{"compound": "51R-SiC", "observed": "volume 10.34 Å³/atom (51-layer polytype, diffraction)", "method": "PBEsol", "volume per atom [A^3/atom]": 10}
{"compound": "trigonal Re1 S2 Se2 W1", "space_group": "No. 156", "system": "under 1.5 GPa pressure", "method": "LDA", "volume per atom [A^3/atom]": 18}
{"compound": "cubic O4 Si1 Zr1", "space_group": "No. 216", "system": "ε_biax = -0.5% in the (110) plane", "observed": "unstrained O4 Si1 Zr1 (zircon, I41/amd): density 4.7 g/cm³ (mineral)", "method": "PBEsol", "density ρ [g/cm^3]": 2.181, "avg. NN distance rNN [Å]": 1.678, "minimum first-shell distance around Zr [Å]": 1.937, "longest center-to-vertex distance in the Zr coordination polyhedron [Å]": 1.943, "ε⊥ (normal to the (110) plane) [%]": 0.666}
{"compound": "K2Cu2Cl3Br3", "space_group": "Cm", "method": "PET-OMat-S (machine-learned potential)", "volume per atom [A^3/atom]": 28}
{"compound": "monoclinic Fe6 Si1 Zn1", "space_group": "No. 10", "system": "-1.6% strain applied along the [100] axis", "method": "PBE", "unit-cell edge length a [Å]": 2.477, "b lattice parameter [Å]": 7.780, "c-axis lattice parameter [Å]": 4.975, "density ρ [g/cm^3]": 7.617, "avg. NN distance rNN [Å]": 2.439, "minimum first-shell distance around Zn [Å]": 2.470}
{"compound": "orthorhombic ordered Sn0.25Si0.75C", "space_group": "No. 25", "method": "PBE+D3(BJ)", "hole conductivity effective mass (directional harmonic mean) [m_e]": 0.596}
{"compound": "WSnSe4", "space_group": "P-6m2", "system": "-2.4% biaxial strain in the (0001) plane", "method": "rev-vdW-DF2", "remark": "doubtful", "ΔE vs. the undeformed cell [meV per atom]": 10.54}
{"compound": "hexagonal C3 Cr1 Eu3", "space_group": "No. 176", "method": "PBE+U", "volume per atom [A^3/atom]": 20}
{"compound": "rhombohedral ordered CdS0.2Se0.8", "space_group": "No. 166", "method": "PET-OMat-S (machine-learned potential)", "E_form [eV atom⁻¹]": -0.5}
{"compound": "hexagonal As2 Cl2 Fe1 Nb1", "space_group": "No. 187", "system": "AFM, alternating (10-10) planes", "method": "PBEsol", "net magnetization [Bohr magnetons per atom]": 0.0}
{"compound": "orthorhombic ordered Si0.5Ge0.5", "space_group": "No. 44", "method": "LDA", "polycrystalline shear wave velocity [km/s]": 3.872, "elastic Debye temperature θD [K]": 464.8}
{"compound": "orthorhombic ordered Ba0.5Sr0.5RuO3", "space_group": "No. 38", "method": "LDA", "volume per atom [A^3/atom]": 12}
{"compound": "HfTi2SiO8", "space_group": "Pmmm", "method": "LAK", "average electron effective mass [m_e]": 1.06}
{"compound": "trigonal C2 Ge2 Si3 Ta1", "space_group": "No. 156", "method": "LDA", "density of states within about 0.2 eV of the Fermi energy [states/eV per atom]": 0.221}
{"compound": "cubic F2 Zn1", "space_group": "No. 225", "observed": "F2 Zn1 (phase not stated): density 4.95 g/cm³ (tetragonal)", "method": "PBE", "density ρ [g/cm^3]": 5.231, "avg. NN distance rNN [Å]": 2.201, "unit-cell edge length a [Å]": 5.082, "mean bond length between the Zn site and its 8 nearest neighbours [Å]": 2.201}
{"compound": "cubic C1 Si7", "space_group": "No. 215", "system": "under +5.4% shear between [110] and [001]", "method": "GFN1-xTB (tight binding)", "density of states within about 0.2 eV of the Fermi energy [states/eV per atom]": 0.164, "ΔE vs. the undeformed cell [meV per atom]": 11.45, "shearing stress [GPa]": 3.513}